First-principles data

| crystal | space group | theory | remark | result | experimental value |
|---|---|---|---|---|---|
| Co3Cu3O8 | Imm2, no. 44 | DFT (r2SCAN) | - | site magnetic moment (max.) 2.44 μ_B; J_s 0.00 T; spin polarization ratio at the Fermi energy (absolute value) 0.0 %; energy by which FM order is favored over the best competing order -59 meV per magnetic atom | - |
| Cr2Cs3F6H3 | R3m, no. 160 | r²SCAN+rVV10 | - | site magnetic moment (max.) 2.17 μ_B; J_s 0.00 T; energy by which FM order is favored over the best competing order -177 meV per magnetic atom | - |
| FeO4Sb | I4_1md, no. 109 | r²SCAN+U | - | site magnetic moment (max.) 4.00 μ_B; energy by which FM order is favored over the best competing order -102 meV per magnetic atom | - |
| NbSnTi | P6_3/mmc, no. 194 | DFT (r2SCAN) | - | site magnetic moment (max.) 0.70 μ_B; J_s 0.18 T; spin polarization ratio at the Fermi energy (absolute value) 65 %; energy by which FM order is favored over the best competing order 23 meV per magnetic atom | - |
| AsCo3Gd2 | R-3m, no. 166 | DFT (r2SCAN) | - | site magnetic moment (max.) 7.25 μ_B; J_s 0.00 T; spin polarization ratio at the Fermi energy (absolute value) 0.0 % | - |
| AgBiFe2PbS6 | Imm2, no. 44 | DFT (r2SCAN) | - | site magnetic moment (max.) 3.46 μ_B; J_s 0.00 T; energy by which FM order is favored over the best competing order -408 meV per magnetic atom | - |
| double perovskite Ba2NiO6Os | - | r²SCAN+U | - | site magnetic moment (max.) 1.75 μ_B; J_s 0.36 T; spin polarization ratio at the Fermi energy (absolute value) 100 % | ordered moment 2.13 μB (for Ni, 5 K, neutron powder diffraction in 45 kOe); Ba2NiO6Os (P-3m1): saturation moment per atom 0.071 μB (powder, 5 K, SQUID isothermal magnetization) |
| CoLi2O4V | Pc, no. 7 | r²SCAN+rVV10 | - | site magnetic moment (max.) 2.30 μ_B; J_s 0.27 T; energy by which FM order is favored over the best competing order 9 meV per magnetic atom | - |
| CoCs2F6Tl | Fm-3m, no. 225 | r²SCAN+U | - | site magnetic moment (max.) 3.13 μ_B; J_s 0.00 T; energy by which FM order is favored over the best competing order -9 meV per magnetic atom | - |
| BiMnO3 | C2/c | r²SCAN+U | - | site magnetic moment (max.) 4.01 μ_B; J_s 0.76 T; energy by which FM order is favored over the best competing order 48.7 meV per magnetic atom | saturation moment per atom 0.72 μB (monoclinic distorted perovskite, ceramic, 5 K, magnetometry); BiMnO3 (monoclinic perovskite, C2): ordered moment 3.2 μB (for Mn, 20 K, neutron powder diffraction) |
| CoCr2MnP2 | Pmc2_1, no. 26 | DFT (r2SCAN) | - | site magnetic moment (max.) 2.68 μ_B; J_s 0.00 T | - |
| Cl7MoTc | C2/m, no. 12 | r²SCAN+U+rVV10 | - | site magnetic moment (max.) 2.14 μ_B; J_s 0.00 T | - |
| Fe4Li4MoO10 | C2/m, no. 12 | r²SCAN+U | - | site magnetic moment (max.) 3.98 μ_B; J_s 1.14 T; energy by which FM order is favored over the best competing order -36 meV per magnetic atom | - |
| Cs2CrF4 | Immm | r²SCAN+U | - | site magnetic moment (max.) 3.13 μ_B; J_s 0.00 T; energy by which FM order is favored over the best competing order -3.4 meV per magnetic atom | - |
| Co3F12K4 | P4/mmm, no. 123 | r²SCAN+U | - | site magnetic moment (max.) 3.09 μ_B; J_s 0.22 T; energy by which FM order is favored over the best competing order -67 meV per magnetic atom | - |
| Cl6CrW | P-62m, no. 189 | r²SCAN+U+rVV10 | - | site magnetic moment (max.) 2.68 μ_B; J_s 0.00 T; energy by which FM order is favored over the best competing order -131 meV per magnetic atom | - |
| CuGd3O6 | Cmc2_1, no. 36 | DFT (r2SCAN) | - | site magnetic moment (max.) 6.86 μ_B; J_s 1.61 T; energy by which FM order is favored over the best competing order -24 meV per magnetic atom | - |
| Ba4FeO5 | Cmcm, no. 63 | r²SCAN+U | - | site magnetic moment (max.) 3.37 μ_B; J_s 0.00 T; energy by which FM order is favored over the best competing order -64 meV per magnetic atom | - |
| Li4Mn3O7 | P1, no. 1 | DFT (r2SCAN) | - | site magnetic moment (max.) 3.17 μ_B; J_s 1.07 T; energy by which FM order is favored over the best competing order 7 meV per magnetic atom | - |
| CsCr2OS2 | Pmma | DFT (r2SCAN) | - | site magnetic moment (max.) 2.80 μ_B; J_s 0.00 T; spin polarization ratio at the Fermi energy (absolute value) 0.0 %; energy by which FM order is favored over the best competing order -110 meV per magnetic atom | - |
| NiO2 | Pnnm, no. 58 | r²SCAN+U | - | site magnetic moment (max.) 0.81 μ_B; J_s 0.00 T; spin polarization ratio at the Fermi energy (absolute value) 100 %; energy by which FM order is favored over the best competing order 57 meV per magnetic atom | - |
| KMo2O6Sr | F-43m, no. 216 | r²SCAN+U | - | site magnetic moment (max.) 1.42 μ_B; J_s 0.00 T; energy by which FM order is favored over the best competing order -167 meV per magnetic atom | - |
| Fe2TiO6 | P312 | r²SCAN+U | - | site magnetic moment (max.) 4.00 μ_B; J_s 0.00 T; energy by which FM order is favored over the best competing order -22 meV per magnetic atom | - |
| Co2NiYZn2 | P6/mmm, no. 191 | DFT (r2SCAN) | - | site magnetic moment (max.) 1.82 μ_B; J_s 0.00 T; spin polarization ratio at the Fermi energy (absolute value) 0.0 %; energy by which FM order is favored over the best competing order -7 meV per magnetic atom | - |
| Nb3S6V | P6_322, no. 182 | r²SCAN+rVV10 | the magnetic order is undecided | site magnetic moment (max.) 1.76 μ_B; J_s 0.00 T; spin polarization ratio at the Fermi energy (absolute value) 0.0 %; energy by which FM order is favored over the best competing order -4 meV per magnetic atom | - |
| Cl4MnRb | R-3, no. 148 | DFT-PBE | - | site magnetic moment (max.) 3.45 μ_B; J_s 0.26 T; energy by which FM order is favored over the best competing order 18 meV per magnetic atom | - |
| TlAl5Cr2O12 | R-3 | r²SCAN+rVV10 | - | site magnetic moment (max.) 2.13 μ_B; J_s 0.00 T; energy by which FM order is favored over the best competing order -7 meV per magnetic atom | - |
| Cl6LiRb2W | Fm-3m, no. 225 | r²SCAN+rVV10 | - | site magnetic moment (max.) 1.78 μ_B; J_s 0.00 T; energy by which FM order is favored over the best competing order -12 meV per magnetic atom | - |
| Ni3O3F | R-3m | r²SCAN+U | - | site magnetic moment (max.) 1.64 μ_B; J_s 0.16 T; spin polarization ratio at the Fermi energy (absolute value) 100 %; energy by which FM order is favored over the best competing order -30 meV per magnetic atom | - |
| CoCuF6 | R-3, no. 148 | DFT (r2SCAN) | - | site magnetic moment (max.) 1.11 μ_B; J_s 0.28 T; energy by which FM order is favored over the best competing order 72 meV per magnetic atom | - |
| F7KTi2 | Fmmm, no. 69 | r²SCAN+U | - | site magnetic moment (max.) 0.75 μ_B; J_s 0.00 T; energy by which FM order is favored over the best competing order -8.4 meV per magnetic atom | - |
| CoF4 | P1, no. 1 | r²SCAN+U | the magnetic order is undecided | site magnetic moment (max.) 3.16 μ_B; J_s 0.05 T; energy by which FM order is favored over the best competing order 0.0 meV per magnetic atom | - |